Computed values

When Cd7 In2 Te10 (C2, no. 5) is calculated with DD-RSH-CAM with spin-orbit coupling, the theoretical E_gap is 1.6 eV.
We ran perturbation theory for the dielectric response (r²SCAN) on Nb1 O5 Pd1 Sb1 (Pm, no. 6) and found that its high-frequency dielectric constant ε∞ used in the polaron model is 6.78.
When As2 Cl8 O3 Te2 (I-4, no. 82) is calculated with r²SCAN+rVV10, the calculated density is 3.11 g/cm^3 and the cohesive energy of the solid is 2.95 eV per atom.
When GeI2 (germanium diiodide) (P63/mmc, no. 194) is calculated with r²SCAN+D4, averaged at 300 K, the ⟨mh*⟩ is 1.07 m0.
We ran r²SCAN on O1 Zr3 (R-3c, no. 167) and found that its volume is 18 Å^3/atom. In experiments on O1 Zr3 (R-3c), the volume is 17.83 Å³/atom (diffraction).
We ran HSE on As4 I2 Se5 (R-3m, no. 166) and found that its theoretical E_gap is 0.9 eV.
When Hg1 Na2 Sb2 Sr1 (P3m1, no. 156) is calculated with GGA-PBEsol, the formation energy from the elements is -0.6 eV per atom.
We ran r²SCAN+rVV10, for the best-conducting or the mean polarisation on As1 Na1 S4 Zr3 (P3m1, no. 156) (remark: above a zero of ε1 at 1.28 eV that is too damped to count) and found that its lowest plasmon energy for the most conductive or the average polarisation is 19.05 eV.
When F8 Li1 N2 Na1 W2 (P1, no. 1) is calculated with GGA-PBE, the volume is 15 Å^3/atom.
When Al1 Ca1 Cu1 Zn3 (P-6m2, no. 187) is calculated with phonons alone in r²SCAN, at 300 K, the electron mean free path λ at 300 K (r2SCAN) is 9.3 nm.
When ScRh3H3 (R3m) is calculated with r²SCAN (remark: the magnetic order is undecided), the largest site-resolved magnetic moment is 0.11 μ_B, the magnetisation μ0M is 0.07 T, the abs(P(EF)) is 5 % and the lowest energy among non-FM spin configurations, referenced to FM is 2 meV per magnetic atom.
When B2 Be1 S4 (I-4, no. 82) is calculated with r²SCAN, of the electrons alone, the n is 2.461 and the birefringence magnitude is 0.041.
When ZnSeO4 (zinc selenate) (I-4, no. 82) is calculated with HSE, the theoretical lowest direct bandgap is 5.79 eV.
When Cu1 Li1 P1 (P4/nmm, no. 129) is calculated with r²SCAN, the formation energy from the elements is -0.5 eV per atom.
When Hg1 Pt4 S5 (C2/c, no. 15) is calculated with r²SCAN+rVV10, the calculated density is 9.77 g/cm^3, the signed distance to the hull of all other phases (positive above) is 25 meV/atom and the cohesive energy of the solid is 4.51 eV per atom.
When PdF4 (Fdd2) is calculated with r²SCAN, the net magnetization is 0.0 μ_B/atom.